HfTiS2Se2 [P-3m1, No. 164], (0001) in-plane biaxial strain of +0.5% by r2SCAN+D3(BJ) → cell length a 3.602 Å, c-axis lattice parameter 11.81 Å, ρ 5.609 g/cm³, avg. NN distance rNN 2.549 Å, shortest Hf nearest-neighbour distance 2.633 Å, largest Hf–ligand distance in the first coordination shell 2.633 Å
La2CuP2O [C2/m, No. 12] by DFT-r2SCAN → cell length a 15.11 Å, unit cell dimension b 4.152 Å, c-axis lattice parameter 10.03 Å, ρ 5.769 g/cm³, avg. NN distance rNN 2.335 Å, β angle of the conventional unit cell 129.9 °
MnGe4Se5 [I4] by DFT-PBEsol (remark: not the ground state) → cell length a 8.723 Å, c-axis lattice parameter 5.529 Å, ρ 5.844 g/cm³, avg. NN distance rNN 2.677 Å
Bi2SO5 [P1, No. 1], at 5 GPa by DFT-HSE06 → cell length a 4.088 Å, unit cell dimension b 4.088 Å, c-axis lattice parameter 6.840 Å, ρ 8.225 g/cm³, avg. NN distance rNN 1.846 Å, shortest S nearest-neighbour distance 1.499 Å
Pd3Zn2In [P4/mmm, No. 123] by DFT-r2SCAN → cell length a 3.035 Å, c-axis lattice parameter 9.880 Å, ρ 10.31 g/cm³, avg. NN distance rNN 2.673 Å, shortest Pd nearest-neighbour distance 2.638 Å, largest Pd–ligand distance in the first coordination shell 3.068 Å
BiSnPS6 [R3], +3% biaxial strain in the (0001) plane by r2SCAN+D3(BJ) → cell length a 6.439 Å, c-axis lattice parameter 16.82 Å, ρ 4.545 g/cm³, avg. NN distance rNN 2.364 Å, shortest S nearest-neighbour distance 2.257 Å, largest S–ligand distance in the first coordination shell 2.288 Å
Na2AgTl3S6 [C2/m] by DFT-HSE06 → cell length a 6.815 Å, unit cell dimension b 11.57 Å, c-axis lattice parameter 6.967 Å, ρ 6.113 g/cm³, avg. NN distance rNN 2.693 Å, β angle of the conventional unit cell 108.4 °
rosiaite-type NiSb2O6 [P-31m], at 6 GPa by DFT-r2SCAN → cell length a 5.133 Å, c-axis lattice parameter 4.317 Å, ρ 6.712 g/cm³, avg. NN distance rNN 1.993 Å, shortest Ni nearest-neighbour distance 2.096 Å, largest Ni–ligand distance in the first coordination shell 2.096 Å; vs experiment: NiSb2O6 (P-31m) at ambient pressure: a = 5.076, c = 4.533 Å (powder XRD)
Cs2AlGaC4O12 [P-1], +1% uniaxial strain along [100] by DFT-r2SCAN → cell length a 4.801 Å, unit cell dimension b 7.356 Å, c-axis lattice parameter 8.231 Å, ρ 3.714 g/cm³, avg. NN distance rNN 1.524 Å, shortest Cs nearest-neighbour distance 2.995 Å
crystalline borazine (BNH2) by r2SCAN+D3(BJ) → cell length a 5.250 Å, c-axis lattice parameter 15.93 Å, ρ 1.218 g/cm³, avg. NN distance rNN 1.101 Å, shortest H nearest-neighbour distance 1.008 Å, largest H–ligand distance in the first coordination shell 1.194 Å; vs experiment: a = 5.463, c = 16.315 Å (tetragonal, 160 K), density = 1.115 g/cm³ (tetragonal, 115 K, calculated from lattice parameters)
Pd2CuIn [P4/mmm, No. 123], (110) in-plane biaxial strain of +2% by DFT-r2SCAN → cell length a 4.069 Å, c-axis lattice parameter 3.769 Å, ρ 10.42 g/cm³, avg. NN distance rNN 2.773 Å, shortest Pd nearest-neighbour distance 2.773 Å, largest Pd–ligand distance in the first coordination shell 2.930 Å
AuAg4CuSn4 [Pm, No. 6], (100) in-plane biaxial strain of +1% by DFT-PBEsol → cell length a 5.829 Å, unit cell dimension b 4.669 Å, c-axis lattice parameter 7.674 Å, ρ 9.332 g/cm³, avg. NN distance rNN 2.765 Å, shortest Ag nearest-neighbour distance 2.678 Å